Simulation summary

At the r2SCAN+D3(BJ) level, Ti2AsPSe8 in C2/m shows an As–neighbour distance averaged over the 6 closest atoms of 2.593 Å and a P–neighbour distance averaged over the 6 closest atoms of 2.495 Å.
According to rVV10, a 2D sheet of NbPtS2Se2 in Pm, no. 6 (layer count 2) has a cleaving energy of 0.51 J m⁻².
At the r2SCAN level, the Pt2Ag (100) surface in P2_1/m, no. 11 (d_slab = 8.1 Å) shows a WF of 4.78 eV.
At the LDA level, Pb(Lu) in LiLuC2O6 in R-3, no. 148 (sublattice concentration 1/4) (remark: doubtful: it includes the strain energy of another functional's geometry) shows a substitution energy E_sub of 7.12 eV.
At the r2SCAN level, CaMnRuGe2 in I-4m2 shows a density of states N(E) averaged over approximately EF ± 0.4 eV of 0.436 states/eV per atom, a spin polarisation near the Fermi level of -14.00 % and a largest local spin magnetic moment μ_spin of 3.485 μB.
At the r2SCAN level, a neutral N vacancy (site 1 of 8) in YSc6InN8 in R3m (48-atom cell, from the pure elements) shows a ΔEf of 3.77 eV.
At the LDA level, Vac(Rb)⁰ in RbKPtTe2 in Imm2, no. 44 (40-site supercell) shows a calculated largest gap near EF of 0.645 eV and a calculated HOMO-LUMO gap of 0.000 eV.
According to SOGGA, a neutral In vacancy (site 4 of 5) in In5GaP3As3 in Pm (24-atom cell) has a calculated HOMO-LUMO gap of 0.000 eV.
At the HSE06 level, Tl substituting for Zn (site 2 of 2) in ZnAs2 in P21/c (6.25% Tl) shows a calculated largest gap near EF of 0.764 eV and a calculated HOMO-LUMO gap of 0.000 eV. Measurements on undoped ZnAs2 (monoclinic, P21/c) find a band gap of 1.05 eV (exciton optical spectroscopy).
According to HSE06, Vac(Te)⁰ (site 1 of 2) in Pb3SSeTe in P3m1, no. 156 (36-atom simulation cell, with respect to the elemental phases) (remark: doubtful: it includes the strain energy of another functional's geometry) has a ΔEf of 2.13 eV.
According to r2SCAN, the Cs2RbI3 (100) surface in Immm, no. 71 (d_slab = 8.0 Å) has an ionization potential of 5.21 eV.
According to r2SCAN+D3(BJ), a sheet of Hf2SSe3 in Pmn21 (3 layers) has a reciprocal of the direction-averaged inverse hole effective mass of 0.210 m₀.